First-principles data

(10-10)-oriented MgCd2Se3 surface (P63mc), 7.5 Å thick by DFT-PBE => surface energy 0.28 J/m²
(11-20)-oriented MgLa2TiO6 surface (R-3), 5.6 Å thick by PET-OMat-S (machine-learned potential) => surface energy 0.83 J/m²
GeSb2SeTe3, neutral Te vacancy (next to 3 Ge) in a sheet, 28-atom cell by DFT (LDA) => height between the outermost atoms 10.68 Å, mean outward shift of the defect site's first shell of neighbours 0.239 Å, largest shift of a host atom 0.244 Å
Pb5SnSe6 (C2/m), (010) surface, 12.9 Å film by DFT-PBEsol => calculated band gap 0.52 eV
(10-10)-oriented cinnabar CdTe surface (P3121), 17.0 Å thick by DFT-PBEsol => mean distance to the nearest neighbour 2.758 Å, distance between the film's outermost nuclei 16.70 Å, shortest distance between two atoms 2.694 Å
MgGaAlO4 (Imma), Mg-site Bi (Bi_Mg), on 1 of 4 sublattice sites by DFT-PBEsol (remark: doubtful) => net spin moment of the cell 0.451 μB, largest spin moment on one atom 0.101 μB
(1 1 1)-oriented Cu2O surface (Pn-3m), 12.2 Å thick by DFT-r2SCAN => ionization energy 4.78 eV; vs measured: ionisation energy = 5.62 eV (cuprite, simple cubic, (111) face, 300 K, photoemission with 6 eV laser light)
CuAu-ordered GaAs0.5Sb0.5 by DFT-PBEsol => lattice constant a 4.168 Å, lattice constant c 5.890 Å
Ta2NiS5 (Cmcm), sheet, 1 ML by PBE+D3(BJ) => cleavage energy 0.46 J/m²
(1 1 0)-oriented TiMoNi4 surface (C2/m), 5.0 Å thick by DFT-PBE (remark: doubtful: it includes the strain energy of another functional's geometry) => surface energy 2.94 J/m²
(0 1 0)-oriented TiGeSi surface (Fdd2), 8.6 Å thick by RPBE (remark: doubtful: it includes the strain energy of another functional's geometry) => surface energy 1.52 J/m²
SnSi (Pmma), (100) surface, 6.3 Å film, hydrogen-capped by DFT-PBE => calculated smallest direct gap 1.390 eV
ordered TaSi0.5Ge0.5 (Imm2), Si-site Bi (Bi_Si), on 1 of 8 sublattice sites by DFT-PBE => density of states within about 0.4 eV of the Fermi level 0.441 states/eV per atom
(1 1 0)-oriented fluorite-type Al2Cu surface, 8.2 Å thick by PET-OMat-S (machine-learned potential) => surface energy 1.27 J/m²
B11 ZrAg (P4/nmm), Au substituting for Ag, 1 in 16 by DFT-r2SCAN => density of states within about 0.4 eV of the Fermi level 0.521 states/eV per atom
(1 0 0)-oriented GaAlS3 surface (C2/m), 22.7 Å thick by DFT-PBEsol => ionization energy 6.15 eV
MnFeGaBi (Pmn21) by MACE-MPA-0 (machine-learned potential) (remark: without LO-TO splitting) => highest zone-center phonon 224 cm⁻¹
Mo2Se2STe, sheet by DFT-HSE06 => calculated band gap 1.87 eV
Nb2C, (10-10) film, t ≈ 8 Å, outermost Nb atoms replaced with Ta by DFT-r2SCAN => work function 3.68 eV
bcc Ta, substitutional Sc (Sc_Ta), on 1 of 32 sublattice sites by PET-OMAD-S (machine-learned potential) => substitution energy 0.70 eV
GeSi11 (Pmm2) by DFT-r2SCAN => lattice constant a 3.859 Å, lattice constant b 11.58 Å, lattice constant c 5.451 Å
In, (0001) film, about 14 Å thick, with Sn for the outermost In by DFT (LDA) => work function 4.45 eV
(1 0 0)-oriented InAl2As2Sb surface (Imm2), 6.3 Å thick by DFT-PBEsol => surface energy 0.66 J/m²
NaAgSc2Te2Se2 (P4/mmm) by PET-MAD-S 1.6 (machine-learned potential) => bulk modulus 66 GPa
Rb2LiAu3 (P-3m1) by PET-MAD-S 1.6 (machine-learned potential) => shear modulus (Hill average) 9.65 GPa, Young's modulus (Hill average) 25.11 GPa, highest zone-centre vibration of the computed cell 334.6 cm⁻¹, Poisson's ratio (Hill average) 0.301, longitudinal speed of sound in a polycrystal 2.262 km/s, transverse speed of sound in a polycrystal 1.207 km/s
alpha-ThSi2-type LaSi2 (I41/amd), neutral vacant La site (Vac_La), 30-atom supercell by DFT-r2SCAN => density of states within about 0.4 eV of the Fermi level 0.410 states/eV per atom
TaTiS2Se2 (C2/m), sheet, 2 layers by DFT-PBE => density of states within about 0.2 eV of the Fermi level 0.437 states/eV per atom
2H-WTe2 (P63/mmc), sheet, 2-layer-thick film by DFT-PBEsol => ionization energy 4.65 eV
ordered Sn0.125Si0.375Ge0.5 (P-43m) by MACE-MPA-0 (machine-learned potential) => energy of mixing from SiGe and SnGe in the F-43m structure 42.15 meV/atom
(1 1 0)-oriented MgHfN2 surface (I-42d), 5.1 Å thick by optB88-vdW (remark: doubtful: it includes the strain energy of another functional's geometry) => surface energy 2.01 J/m²
In3Al2GaSe6, sheet by DFT-HSE06 (remark: doubtful) => ionization energy 6.62 eV
Ga8Te3SeS4, sheet by vdW-DF (remark: doubtful) => ionization energy 5.45 eV